DFT results

Within hybrid DFT (HSE06), SrPdSn3 (space group I4mm) is found to have an elastic tensor component C33 of 86.83 GPa, an elastic tensor component C44 of 24.69 GPa, a Hill-averaged Poisson ratio of 0.338, a longitudinal sound speed in the polycrystalline material of 3.669 km/s, a transverse elastic wave velocity in the polycrystal of 1.817 km/s and a θD^el of 204.3 K. LiSc2BiO6 (space group R3) ((0001)-plane biaxial strain: -2.25%) was studied in PET-OMAD-S (machine-learned potential), where its strain-induced change in total energy equals 9.492 meV per atom and its mean in-plane stress σ∥ (positive = tensile) equals -5.875 GPa. Within PET-OMAD-S (machine-learned potential), PtPdAgIn (space group Pmmm) is found to have a V/N of 16.2 Å3/atom. Ca2IrInO6 (space group C2/m) was studied in OFR2, where its electronic density of states near the Fermi level (within about 0.2 eV) equals 0.452 states/eV per atom, its spin polarization around the Fermi energy equals -82.39 % and its maximum site-projected spin moment equals 1.066 μ_B. Within r2SCAN+rVV10, InGa6P3As4 (space group R3m) is found to have a calculated Eg^dir of 1.051 eV. Within AM05, CaRuC (space group P4/nmm) is found to have an electronic density of states near the Fermi level (within about 0.2 eV) of 0.452 states/eV per atom. Within MS-PBEl, La5As4Sb (space group Immm) (remark: doubtful: it includes the strain energy of another functional's geometry) is found to have an enthalpy of formation of -1.55 eV per atom. Within PET-OMat-S+D3(BJ) (machine-learned potential), Mg7S2Se2Te3 (space group R3m) is found to have a bulk modulus B0 of 44 GPa. Within MEAM (force field), CSi7 (space group P-4m2) (+1.5% uniaxial strain along [110]) is found to have a V/N of 17.7 Å3/atom. Cu3AuPd6 (space group C2) was studied in DFT (r2SCAN), where its mean bond length between the Pd site and its 12 nearest neighbours equals 2.728 Å. Within N12, Cs4CrGeBr12 (space group R-3m) (ε_[0001] = +1.5%, uniaxial) is found to have a net spin moment of 0.12 μB per atom. Ir3Fe (space group Cmcm) ((001)-plane biaxial strain: +1%) was studied in DFT (PBEsol), where its cell length a equals 5.433 Å, its unit cell dimension b equals 9.390 Å, its unit cell dimension c equals 4.242 Å, its mass density equals 19.41 g/cc, its average nearest-neighbour interatomic distance equals 2.617 Å and its minimum first-shell coordination distance d_min of Ir equals 2.616 Å. As measured, unstrained Ir3Fe (chengdeite, Pm-3m) has a density of 19.3 g/cm³ (X-ray density). Within PET-OMAD-S (machine-learned potential), BaMg2Au2 (space group I4/mmm) is found to have an enthalpy of formation of -0.58 eV per atom. Within AK13, CsGaSe3 (space group Cc) (+1.5% shear strain between [100] and [010]) is found to have a calculated Eg^dir of 2.864 eV. In experiments on unstrained CsGaSe3 (monoclinic, one-dimensional chains with diselenide units, P21/c), the band gap is 2.17 eV (powder, UV/vis diffuse reflectance). GeCl2F3I (space group Cmce) (at 0.5 GPa) was studied in rVV10, where its CBM effective mass equals 0.81 m₀. Within DFT (LDA), Rh7Ag (space group Fm-3m) is found to have a calculated energy gap of 0.00 eV. Within DFT (r2SCAN), Mn2Ge (space group P63/mmc) (ε_[0001] = -1%, uniaxial) is found to have an electronic density of states near the Fermi level (within about 0.2 eV) of 0.592 states/eV per atom, a spin polarization around the Fermi energy of -10.05 % and a maximum site-projected spin moment of 2.937 μ_B. Sr3VN3 (space group Cmcm) was studied in MACE-MPA-0 (machine-learned potential), where its enthalpy of formation equals -0.90 eV per atom. Ir3PtCu (space group R3m) (under 2.5 GPa) was studied in DFT (PBEsol), where its V/N equals 13.7 Å3/atom. Mg3AsCl3 (space group Pm) was studied in DFT (PBEsol), where its directionally averaged hole effective mass (harmonic mean) equals 0.503 m₀, its polycrystalline shear modulus in the Voigt-Reuss-Hill approximation equals 6.78 GPa, its Young's modulus (Voigt–Reuss–Hill average) equals 17.92 GPa, its Hill-averaged Poisson ratio equals 0.322 and its longitudinal sound speed in the polycrystalline material equals 3.487 km/s. Within r2SCAN+D3(BJ), S2As2O9 (space group P21/c) (under 0.5 GPa) is found to have a directionally averaged hole effective mass (harmonic mean) of 2.369 m₀. Zn3Se2Te (space group P3m1) was studied in OFR2, where its CBM effective mass equals 0.11 m₀. Within DFT (PBEsol), Cs2RbKCd4Sb4 (space group C2/m) (under 6 GPa) is found to have a V/N of 27.9 Å3/atom. Ti6CuTeSe (space group P-6) was studied in DFT (PBEsol), where its V/N equals 16.2 Å3/atom. ZrSn2 (space group P6422) was studied in MACE-MPA-0 (machine-learned potential), where its elastic tensor component C44 equals 43.92 GPa, its Hill-averaged Poisson ratio equals 0.261, its longitudinal sound speed in the polycrystalline material equals 4.517 km/s, its transverse elastic wave velocity in the polycrystal equals 2.568 km/s and its θD^el equals 297.5 K. Y3PdNiCuSi3 (space group P-6) ((0001)-plane biaxial strain: +2.4%) was studied in MS1, where its electronic density of states near the Fermi level (within about 0.2 eV) equals 0.296 states/eV per atom. HMnOI (space group Pmc21) ((010)-plane biaxial strain: -3%) was studied in r2SCAN+rVV10, where its net spin moment equals 0.00 μB per atom. Within hybrid DFT (HSE06), FeBi2F8 (space group C2/m) (+1.5% biaxial strain in the (001) plane) is found to have a maximum distance from Bi to its first-shell neighbors of 2.824 Å and a perpendicular strain ε⊥ along the (001) normal of -1.606 %. CsCdIrCl6 (space group P312) was studied in SevenNet-l3i5+D3(BJ) (machine-learned potential), where its V/N equals 30.7 Å3/atom. K2NiF4-type Ba2ZrO4 was studied in hybrid DFT (HSE06), where its calculated energy gap equals 4.62 eV. Within DFT (r2SCAN), half-Heusler HfPtPb (space group F-43m) is found to have a directionally averaged hole effective mass (harmonic mean) of 0.246 m₀, a polycrystalline shear modulus in the Voigt-Reuss-Hill approximation of 59.39 GPa, a Young's modulus (Voigt–Reuss–Hill average) of 156.2 GPa, an elastic tensor component C11 of 208.4 GPa, an elastic tensor component C12 of 107.2 GPa and an elastic tensor component C44 of 66.11 GPa. Within PET-MAD-S 1.6 (machine-learned potential), Ta2Zn (space group Fmmm) is found to have a bulk modulus B0 of 164 GPa.